GaIr$_2$Nb (space group I4/mmm) by PBEsol => volume 14.8 Å3/atom
CoGe$_2$IrLu (space group I$\bar{4}$m2), (001) biaxial strain, ε = +1.5% by rMS-RPBEl => volume 16.4 Å3/atom
MgPtIn (space group F-43m) by LDA => lowest optical phonon frequency at Γ (imaginary shown as negative) 148.4 cm-1
MgPbSSe (space group P4/mmm) by PBEsol => formation energy -0.80 eV per atom
Hf$_2$S$_2$Se$_4$Zr (space group C2) by r2SCAN+rVV10 (remark: without LO-TO splitting) => top zone-centre optical mode 305 cm-1
As$_2$Nb (space group C2/m), (100) biaxial strain, ε = +3% by HISS+SOC => energy relative to the unstrained structure 28.43 meV/atom, average in-plane stress (tensile positive) 8.039 GPa
Co4Rh (space group I4/m) by GAM => D(E) averaged from about 0.4 eV below to about 0.4 eV above E$_F$ 1.161 states/eV per atom, electron spin polarization in an energy window around E$_F$ -74.70 %, highest spin magnetic moment among all atomic sites 1.926 μ_B
ScAlN2 (space group P3m1) by DD-PBE0 => calculated band-gap energy 4.49 eV
VWO5 (space group Amm2), on the lattice of RuWO5 by SCAN => net magnetic moment μ 0.13 Bohr magnetons per atom
LaPRh$_2$Si$_2$ (space group I4/mmm) by HSE06 (remark: without LO-TO splitting) => top zone-centre optical mode 438 cm-1
H2AlCl5 (space group P1) by SG4 => calculated direct gap E$_g$,dir 5.485 eV
CMo$_2$ (space group P$\bar{3}$m1) by r2SCAN => a-axis length 3.051 angstrom, c-axis length 4.645 angstrom, ρ 9.042 g/cm3, mean nearest-neighbour distance 2.112 angstrom, mean Mo–neighbor distance (3 nearest neighbors) 2.112 angstrom [lab value: a = 3.002, c = 4.729 Å (Mo2C type, pseudohexagonal), density = 9.06 g/cm³ (Mo2C type, hexagonal, x-ray)]
Co2Ni2Ga3Hg (space group Fmmm) by rev-vdW-DF2 (remark: doubtful: it includes the strain energy of another functional's geometry) => formation energy -0.09 eV per atom
Cu$_2$MoZr$_3$ (space group P4/mmm) by TPSS => D(E) averaged from about 0.2 eV below to about 0.2 eV above E$_F$ 1.103 states/eV per atom
CaCu$_2$Se$_2$SiTe$_2$ (space group C2) by r2SCAN (remark: doubtful) => directional harmonic mean hole mass ⟨1/m$_h$*⟩⁻¹ 1.164 m₀
PbS$_2$Se$_2$Zn$_3$ (space group Pm) by MGGAC => calculated band-gap energy 1.62 eV
ordered Zn$_{0.5}$Cd$_{0.25}$Hg$_{0.25}$S (space group P$\bar{4}$2m) by HSE06 => ρ 5.236 g/cm3, mean nearest-neighbour distance 2.412 angstrom, a-axis length 5.630 angstrom, c-axis length 5.724 angstrom, mean Cd–neighbor distance (4 nearest neighbors) 2.531 angstrom, mean Zn–neighbor distance (4 nearest neighbors) 2.369 angstrom
Ba$_3$In$_2$O$_5$Se (space group P4/mmm) by SevenNet-0 (machine-learned potential) => single-crystal elastic constant C44 18.43 GPa, Poisson's ratio from the Hill-averaged bulk and shear moduli 0.336, polycrystalline longitudinal sound velocity 4.023 km s⁻¹, polycrystalline shear wave velocity 2.001 km s⁻¹, θ$_D$ from the mean sound velocity 246.9 K
CuAg2Pd (space group I4/mmm) by PBEsol => calculated band-gap energy 0.00 eV
Al$_4$NbRhTi$_2$ (space group Pmmm) by r2SCAN => volume 15.5 Å3/atom
LiO$_6$PbScSn (space group R3) by PBEsol => θ$_D$ from the mean sound velocity 440.4 K
LiCuSe (space group F-43m) by PET-OMat-S (machine-learned potential) (remark: without LO-TO splitting) => top zone-centre optical mode 315 cm-1
CaNaP (space group P4/nmm) by rMGGAC (remark: doubtful) => electron band mass 0.40 m₀
BiBr$_6$MgRb (space group P312) by AM05 (remark: doubtful: it relaxed to a cell whose proportions differ from the given one's by over 8%) => lowest optical phonon frequency at Γ (imaginary shown as negative) 11.87 cm-1
ordered Ga$_{0.6}$Al$_{0.4}$P$_{0.6}$As$_{0.4}$ (space group R3m) by PET-OMAD-S (machine-learned potential) (remark: without LO-TO splitting) => top zone-centre optical mode 439 cm-1
Pb$_2$SSnTe$_2$ (space group P3m1), at a pressure of 1.5 GPa by HISS => calculated band-gap energy 0.67 eV
AlPdTe$_4$ (space group P$\bar{1}$) by SG4 => volume 24.6 Å3/atom
AlCHfTa (space group P$\bar{6}$m2), in the TiTaAlC lattice by HSEsol => calculated band-gap energy 0.00 eV
S$_7$Se$_3$Sn$_3$Ti$_2$ (space group P3m1), uniaxially strained by +1.5% along [11$\bar{2}$0], zero transverse strain by rVV10 => distance from sulfur to the furthest atom in its first coordination sphere 2.624 angstrom
ordered Al$_{0.2}$In$_{0.8}$P$_{0.8}$Sb$_{0.2}$ (space group P1) by HISS => electron band mass 0.11 m₀
Mg$_2$O$_4$Zr (space group C2/m) by RS-DDH => calculated direct gap E$_g$,dir 6.631 eV
B1 OZn by PBEsol => volume 9.7 Å3/atom [lab value: OZn (P63mc): volume = 11.90 Å³/atom (298 K, diffraction)]